Computed values

We ran r2SCAN meta-GGA on BaFeAs2 (Imm2) and found that its shear modulus G is 33 GPa and its Young's modulus E is 83 GPa.
We ran GGA-PBEsol on rock-salt ThC and found that its shear modulus G is 74 GPa and its Young's modulus E is 190 GPa.
We ran r2SCAN meta-GGA on MgHfZn2 (P4/mmm) and found that its volume per atom is 17.4 Å³/atom.
When NaMoGeP3 (P3m1) is calculated with r2SCAN+rVV10, the volume per atom is 18.7 Å³/atom.
We ran r2SCAN meta-GGA on Ba2GaSe3 (C2/m) and found that its calculated Eg is 2.16 eV.
When Mn6CuGaN2 (Amm2) is calculated with r2SCAN meta-GGA (remark: the magnetic order is undecided), the magnetic moment per atom is 0.66 Bohr magnetons per atom.
When the (01-11) surface of Fe4Al2O9 (P-3c1) is calculated with r2SCAN meta-GGA, the surface energy σ is 1.54 J m⁻².
When Ti2Zn3Ge (P63/mmc) is calculated with r2SCAN meta-GGA, the volume per atom is 14.9 Å³/atom.
We ran r2SCAN meta-GGA on TiCrB4 (P6/mmm) (non-spin-polarized) and found that its volume per atom is 7.9 Å³/atom.
When Hf2VN4 (P-1) (non-spin-polarized) is calculated with r2SCAN meta-GGA, the calculated Eg is 0.08 eV.
We ran HSE06 hybrid DFT on La2Re3O9 (Imma) and found that its maximum on-site magnetic moment is 1.29 μB, its magnetization is 0.00 T and its min(E_non-FM) − EFM is -367 meV per magnetic atom.
When LaVF7 (P21/c) is calculated with r2SCAN+U+rVV10, the density is 4.35 g cm⁻³ and the energy above the lowest-energy combination of other phases is 11 meV atom⁻¹.
When Sc2Rh (I4/mmm) is calculated with r2SCAN meta-GGA, the volume per atom is 19.4 Å³/atom.
When Au2RuMoO6 (P3) is calculated with r2SCAN meta-GGA, the volume per atom is 13.8 Å³/atom.
When Mn5CoP5 (Cmc21) is calculated with r2SCAN+rVV10, the heat of formation is -0.49 eV/atom.
When Fe3B4 (Immm) is calculated with r2SCAN meta-GGA, the heat of formation is -0.15 eV/atom.
We ran r2SCAN+U on NiPtGeO5 (P-1) and found that its magnetic moment per atom is 0.00 Bohr magnetons per atom.
When Co2Be2Al (P4/mmm) is calculated with r2SCAN meta-GGA, the bulk modulus B0 is 189 GPa.
When the (21-31) surface of Ta6Ni7Sn7 (R3) (non-spin-polarized) is calculated with r2SCAN meta-GGA, the surface energy σ is 1.89 J m⁻².
When PtSi2O6 (P-1) is calculated with r2SCAN meta-GGA, the heat of formation is -2.18 eV/atom.
We ran HSE06+D3 on FeSc2TaS6 (P-31m) and found that its magnetic moment per atom is 0.00 Bohr magnetons per atom.
When the (061) surface of YCoSi2 (Cmcm) (non-spin-polarized) is calculated with r2SCAN meta-GGA, the surface energy σ is 1.68 J m⁻².
We ran r2SCAN+rVV10 on LaTaON2 (Ima2) and found that its calculated Eg is 1.34 eV. Measurements on LaTaON2 (alloy, C2/m) find a band gap of 1.9 eV (optical measurement).
When Ta6C5 (C2/m) is calculated with r2SCAN meta-GGA, the magnetic moment per atom is 0.00 Bohr magnetons per atom.
We ran r2SCAN meta-GGA on Bi3Th4PaO15 (R3m) and found that its volume per atom is 15.1 Å³/atom.
When LiFe2N2 (P-4m2) is calculated with r2SCAN meta-GGA, the calculated smallest valence-to-conduction band separation at the same k-point is 0.24 eV.
When Sr2YAlO5 (P21/m) is calculated with r2SCAN meta-GGA, the magnetic moment per atom is 0.00 Bohr magnetons per atom.
When Ni2MoS5 (P3m1) is calculated with r2SCAN+rVV10 (remark: the magnetic order is undecided), the magnetic moment per atom is 0.02 Bohr magnetons per atom.
When Ra2LaMoO6 (C2/m) is calculated with HSE06 hybrid DFT, the volume per atom is 16.3 Å³/atom.
When Zn3In2O4 (P-3m1) is calculated with r2SCAN meta-GGA, the heat of formation is -1.42 eV/atom.
We ran r2SCAN+rVV10 on AuSiNS (P21/c) and found that its heat of formation is -0.60 eV/atom.
When MgCoGe (P4/nmm) is calculated with r2SCAN meta-GGA, the shear modulus G is 57 GPa and the Young's modulus E is 141 GPa.